Computed values

We ran SCAN on Mg2Ti4CN [P-3m1] and found that its volume per atom is 15 A^3/atom.
We ran PET-OMAD-S (machine-learned potential) on TaNb3Au2 [Amm2] and found that its volume per atom is 17 A^3/atom.
We ran DFT-LDA on KAlGeO4 [I-4] and found that its volume per atom is 15 A^3/atom.
We ran r2SCAN+D3(BJ) on HfTi2Te6 [P-31m] (biaxially strained by -3% in the (0001) plane) and found that its volume per atom is 27 A^3/atom.
When LiAgSO4 [I-4] is calculated with HSE06 hybrid DFT, the volume per atom is 14 A^3/atom.
When SrBr3 [P-1] is calculated with r2SCAN+SOC, the volume per atom is 36 A^3/atom.
We ran DFT (PBEsol) on Be3Cd2Zn2Se7 [R3m] and found that its volume per atom is 21 A^3/atom.
When CaMgAg [I4mm] is calculated with DFT-LDA, the volume per atom is 23 A^3/atom.
We ran PET-OMAD-S (machine-learned potential) on Ca2Co2BSi [Immm] (biaxially strained by -1% in the (100) plane) and found that its volume per atom is 17 A^3/atom.
We ran DFT (PBEsol) on 1T-PdSe2 [P-3m1] (at 20 GPa) and found that its volume per atom is 16 A^3/atom. As measured, PdSe2 (Pbca) at ambient pressure has a volume of 21.20 Å³/atom (diffraction).
When Ti4As4TeSe3 [C2] is calculated with DFT (PBEsol) (remark: doubtful: it relaxed to a cell whose proportions differ from the given one's by over 8%), the volume per atom is 18 A^3/atom.
We ran DFT (PBEsol) on ZrLiSi [P-6m2] and found that its volume per atom is 16 A^3/atom.
When Sr2AgAs [R-3m] is calculated with PET-OMat-S (machine-learned potential), the volume per atom is 35 A^3/atom.
When Pd3RuSi8 [Pm-3m] is calculated with DFT (PBEsol), the volume per atom is 15 A^3/atom.
When Ta2MoAu [Fm-3m] is calculated with EAM (force field), the volume per atom is 18 A^3/atom.
We ran HSE06 hybrid DFT on Ag2CdGeTe2Se2 [C2] and found that its volume per atom is 29 A^3/atom.
We ran r2SCAN+SOC on Pt3Cu [P4/mmm] and found that its volume per atom is 14 A^3/atom.
We ran GFN1-xTB (tight binding) on InAlP2 [P-4m2] (biaxially strained by -1.5% in the (100) plane) and found that its volume per atom is 23 A^3/atom.
When NiAlAs [F-43m] is calculated with HSE06 hybrid DFT, the volume per atom is 15 A^3/atom.
We ran DFT (PBEsol) on ZnSe [Cm] and found that its volume per atom is 22 A^3/atom. In the lab, ZnSe (F-43m) shows a volume of 22.55 Å³/atom (diffraction).
We ran DFT-LDA on LiHfPtGa [F-43m] and found that its volume per atom is 15 A^3/atom.
We ran HISS on Sr6AsN [C2/m] (-3% uniaxial strain along [100]) and found that its volume per atom is 40 A^3/atom.
We ran DFT (PBEsol) on α-MgSO4 (at 7.5 GPa) and found that its volume per atom is 10 A^3/atom. In experiments on MgSO4 (Cmcm) at ambient pressure, the volume is 11.03 Å³/atom (300 K, diffraction).
We ran DFT (PBEsol) on TiNiSb [P4/nmm] and found that its volume per atom is 16 A^3/atom. In the lab, TiNiSb (F-43m) shows a volume of 16.92 Å³/atom (diffraction).